Task: estimate the GGA-PBEsol result for trigonal Zn$_5$Mg$_2$Ge$_4$TeO$_{18}$ [P3].
Answer: enthalpy of formation -1.72 eV per atom

Task: estimate the r²SCAN+rVV10 result for monoclinic AlTlSi$_3$P$_4$ [Cm].
Answer: net spin moment 0.00 μB per atom

Q: What does GGA-PBE give for tetragonal Nb$_8$TiLa [P4/nmm]?
A: The calculated E$_{gap}$ is 0.00 eV.

Task: estimate the r²SCAN+rVV10 result for the (001) surface of LiOsP [P4/nmm].
Answer: surface energy 0.51 J/m2

Task: estimate the r²SCAN result for orthorhombic Y$_3$O$_4$Br [Cmcm].
Answer: electronic part of the relative permittivity at the r²SCAN level 3.78

Task: estimate the r²SCAN result for Li2Er8H8S9 [R3m].
Answer: mass density 6.99 g/cm3 and decomposition energy (negative if stable) 16 meV/atom

Q: What does r²SCAN give for Nd2AuSi3 [Imm2] (remark: 4f moments left out)?
A: The net spin moment is 0.00 μB per atom.

Task: estimate the r²SCAN result for cubic Ni$_{12}$Co$_{11}$B$_6$ [Fm$\bar{3}$m].
Answer: mean atomic volume 9.6 Å3/atom

Task: estimate the HSE06 with charge correction, and PBE+U band edges corrected to HSE06 result for the C point defect in the Al$_{13}$Ga$_{23}$N$_{36}$ host.
Answer: defect energy level relative to the valence band maximum 1.235 eV and emission energy 2.34 eV

Q: What does r²SCAN+rVV10 give for the (001) surface of PbInCl7 [C2/m]?
A: The ionization potential (IP) is 8.17 eV.

Task: estimate the r²SCAN+rVV10 result for trigonal Mg$_2$BaP$_2$ [P$\bar{3}$m1].
Answer: net spin moment 0.00 μB per atom

Q: What does PBEsol give for Si: the Si(001) surface with 1 As, 1 Si and 2 H added, structure a8ff56?
A: The net change in energy since the start is -0.55 eV.

Experiment gives Be2SiO4 (phenacite, R-3) a shear modulus of 98.9 GPa (single crystal, 298 K, isotropic average).
Q: What does r²SCAN give for tetragonal Be$_2$SiO$_4$ [I$\bar{4}$2d]?
A: The modulus of rigidity (G) is 128 GPa and the E-modulus is 317 GPa.

As measured, AgTe3 (R3m) has a volume of 28.44 Å³/atom (diffraction).
Q: What does r²SCAN give for cubic AgTe$_3$ [Im$\bar{3}$m]?
A: The mean atomic volume is 28.6 Å3/atom.

Q: What does the study of a defect (r²SCAN+rVV10, against HSE06's band edges, with one trapped carrier's self-interaction removed) give for Al-site Be in defect chalcopyrite Al$_2$ZnSe$_4$?
A: The mid-gap defect formation energy in the most favourable chemical-potential limit is 0.19 eV.

Q: What does GGA-PBEsol give for tetragonal SnInIr [P4/nmm]?
A: The enthalpy of formation is -0.21 eV per atom.